We ran PET-OMat-S (machine-learned potential) on BaAu2 (space group P6/mmm, No. 191) and found that its formation energy per atom is -0.76 eV/atom.
We ran r2SCAN on Cu6Ge (space group R-3m, No. 166) (P = 4 GPa) and found that its unit cell dimension a is 4.045 Å, its lattice parameter c is 17.37 Å, its mass per unit volume is 9.185 g cm⁻³, its avg. NN distance rNN is 2.451 Å, its minimum first-shell coordination distance d_min of Ge is 2.480 Å and its longest Ge bond length in the first coordination shell is 2.487 Å.
When CaCrNiAs2 (space group I-4m2) (spins 120° spiral) is calculated with PBEsol (remark: doubtful), the energy relative to the ferromagnetically initialized state is 104.9 meV per Cr atom.
We ran revPBE0 on BaRa2Ga3Si3H3 (space group R3) and found that its theoretical electronic band gap is 1.75 eV.
When C4H10Br2CuN10 (space group P-1, No. 2) is calculated with HSE06+D3(BJ), the volume per atom is 10.8 A^3/atom. In experiments on it, the volume is 11.06 Å³/atom (295 K, diffraction).
We ran rev-vdW-DF2 on NbWS2Se2 (space group Pm, No. 6) (+0.8% biaxial strain parallel to (001)) and found that its volume per atom is 20.2 A^3/atom.
We ran LDA on a sheet of WMoO6 (-0.8% biaxial strain in its plane) (remark: doubtful) and found that its ionization energy is 8.24 eV.
When Sn3Zr2SSe9 (space group P3m1, No. 156) is calculated with rev-vdW-DF2 (remark: doubtful: the gap is so narrow that the bands may be inverted), the effective mass of electrons is 0.42 mₑ.
When Ti4CuAl (space group P4/mmm, No. 123) (+1.5% biaxial strain parallel to (110)) is calculated with PBEsol, the electronic density of states near the Fermi level (within about 0.2 eV) is 0.967 states/eV per atom, the strain energy Es is 3.006 meV/atom and the avg. in-plane stress (+ = tension) is 1.901 GPa.
When W10O29 (space group P2/m, No. 10) is calculated with mBEEF, the electronic density of states near the Fermi level (within about 0.4 eV) is 0.112 states/eV per atom.
We ran HSE06 on CaTl2MoWO8 (space group R3m, No. 160) and found that its formation energy per atom is -2.02 eV/atom.
We ran MACE-MPA-0 (machine-learned potential) on CsRb3Gd4O8 (space group R-3m, No. 166) (remark: without LO-TO splitting) and found that its highest phonon wavenumber at q = 0 (without LO–TO splitting) is 457 cm^-1.
When La2Nb2C3 (space group C2/m, No. 12) is calculated with PET-OMat-S (machine-learned potential), the Voigt–Reuss–Hill shear modulus is 60.93 GPa, the Hill-averaged Young's modulus is 154.4 GPa, the Voigt-Reuss-Hill Poisson ratio ν_VRH is 0.268, the polycrystalline longitudinal sound velocity is 5.370 km s⁻¹, the transverse wave speed cT in a polycrystalline solid is 3.026 km s⁻¹ and the Debye temperature (elastic) is 383.7 K.
We ran HSE03+SOC on BeCu3S4 (space group P-43m, No. 215) and found that its volume per atom is 16.7 A^3/atom.
We ran PBEsol on Lu2MnIr4As3 (space group P-4m2) (on the lattice of La2MnIr4As3) and found that its net spin moment is 0.21 μB per atom.
When SrAuGa6 (space group P4/mmm, No. 123) is calculated with PBEsol, the electronic density of states near the Fermi level (within about 0.2 eV) is 0.285 states/eV per atom.